Calculated properties

1. Y6LuScO2 (space group No. 225): DFT-PBEsol (remark: without LO-TO splitting) highest phonon wavenumber at q = 0 (without LO–TO splitting) 315 cm^-1
2. MgSc2Pd3 (space group No. 123), ε = +3.6% along [110], all other strain components zero: DFT (r2SCAN) min. optical phonon freq. at Γ (imag. as negative) 71.02 cm^-1
3. delafossite YCuO2 (space group No. 166), biaxially strained by +1% in the (11-20) plane: DFT (r2SCAN) mean atomic volume 15.5 Å3/atom
4. HfZrZnAg (space group No. 99): DFT-PBEsol min. optical phonon freq. at Γ (imag. as negative) 108.6 cm^-1, phonon-induced electrical resistivity parallel to the basal plane at 300 K 23.52 uOhm cm, phonon-limited resistivity along the c axis at 300 K 38.04 uOhm cm, electron-phonon coupling constant λ 0.323, mean free path of electrons at 300 K 6.897 nm
5. Hf3TaV2 (space group P4mm): DFT-PBEsol mean atomic volume 18.0 Å3/atom
6. In2Al3As2Sb3 (space group No. 160): DFT (LDA) mean atomic volume 28.0 Å3/atom
7. MgHf2C (space group No. 166): DFT (r2SCAN) D_calc 9.062 g/cc, average nearest-neighbor distance ⟨dNN⟩ 2.506 Å, a-axis length 3.274 Å, lattice parameter c 23.29 Å, d_min(Mg–any atom) 3.252 Å
8. Sc4Mo4Sn3Ge (space group No. 107): hybrid DFT (HSE06) heat of formation -0.33 eV per atom
9. ordered Ta0.5Nb0.5P (space group No. 25): optPBE-vdW mean atomic volume 16.2 Å3/atom
10. Ru2IrNi2Al5 (space group No. 99): DFT-PBEsol mean atomic volume 12.7 Å3/atom
11. Ir2PtNi (space group No. 47): DFT-PBEsol D_calc 19.64 g/cc, average nearest-neighbor distance ⟨dNN⟩ 2.610 Å, a-axis length 2.702 Å, lattice parameter b 3.715 Å, lattice parameter c 5.374 Å, ⟨dNN⟩ (Ir site, 12-fold coordination) 2.673 Å
12. Ba2CuO2F (space group No. 166), biaxially strained by +2% in the (0001) plane: SevenNet-l3i5 (machine-learned potential) mean atomic volume 22.8 Å3/atom
13. rock-salt HfN, uniaxial strain ∥ [111]: -1.2%: hybrid DFT (HSE06) calculated bandgap 0.00 eV; vs observed: unstrained HfN (Fm-3m): band gap = 0 eV (a metal, no gap)
14. Ti6CSb2 (space group No. 189): DFT (r2SCAN) mean atomic volume 16.2 Å3/atom
15. ZnMg3SeTeS2 (space group No. 25): r²SCAN+D4 total (electronic + ionic) dielectric constant 7.5
16. TaVPd2Si4 (space group P4/mmm): DFT-PBEsol heat of formation -0.42 eV per atom